DFT results

1. PrCeH₄ in R3̄m: DFT-PBEsol density 6.036 g/cm³, mean distance to the nearest neighbour 2.326 Å, lattice constant a 3.813 Å, lattice constant c 18.69 Å, mean distance from the Pr site to its 8 nearest neighbours 2.343 Å
2. Cd3SSe2 in R3, +1% biaxial strain in the (0001) plane: PBE+D3(BJ) electron effective mass 0.08 electron masses
3. ordered MgSn₀.₅Ge₀.₅N₂ in Pc, -1% uniaxial strain along [001]: DFT-PBEsol volume 12.8 Å³ per atom
4. NiMnPI in P3m1: DFT-PBE magnetic moment 0.76 μB per atom
5. L12 Ni₃Pt: SCAN density of states within about 0.2 eV of the Fermi level 1.197 states/eV per atom, mean Fermi velocity 2.883 10⁵ m/s, spin polarisation near the Fermi level -73.52 %, largest spin moment on one atom 0.922 μB
6. alpha-GeTe in R3m, -1.5% biaxial strain in the (11-20) plane: DFT-PBE volume 27.3 Å³ per atom; vs measured: unstrained GeTe (Fm-3m): volume = 26.81 Å³/atom (diffraction)
7. Sn₃ZrS₈ in R3̄m, -3% uniaxial strain along [0001], other dimensions held: DFT-PBE mean distance to the nearest neighbour 2.588 Å, shortest distance from S to its first shell of neighbours 2.581 Å, longest distance from S to its first shell of neighbours 2.597 Å
8. PbAgCoFe in F4̄3m, at 6 GPa: EAM (force field) volume 16.3 Å³ per atom
9. LaTeCl in P4/nmm, -2.4% uniaxial strain along [110]: SCAN electron effective mass 0.42 electron masses
10. HfIn₂MgO₆ in P3̄m1: DFT-PBEsol lowest optical phonon at the zone centre (negative if imaginary) 64.37 cm⁻¹, mean electronic relative permittivity 4.904, long-wavelength refractive index (mean over directions) 2.215
11. LiAgClBr in P3m1: PET-OMat-S (machine-learned potential) elastic constant C44 4.79 GPa, Poisson's ratio (Hill average) 0.403, longitudinal speed of sound in a polycrystal 2.922 km/s, transverse speed of sound in a polycrystal 1.179 km/s, elastic Debye temperature 133.3 K
12. Zn₃Pb₃TeS₂Se₃ in P31m, on the lattice of Hg3Zn3TeS2Se3: HSE06@PBE calculated band gap 1.24 eV
13. Bi₂AsTe₃ in P3̄m1: DFT-PBEsol volume 30.0 Å³ per atom
14. ordered Sn₀.₅Ge₀.₅O₂ in P2₁/c, +0.5% biaxial strain in the (001) plane: DFT-PBE hole mass (harmonic mean over directions) 1.532 m_e, energy relative to the unstrained cell 0.390 meV/atom, mean in-plane stress, positive in tension 1.435 GPa
15. PtSeTe in P3m1: r2SCAN+rVV10 lowest optical phonon at the zone centre (negative if imaginary) 132.2 cm⁻¹
16. ordered InTe₀.₂₅Se₀.₂₅S₀.₅ in P3m1: DFT (LDA) (remark: without LO-TO splitting) highest zone-center phonon 272 cm⁻¹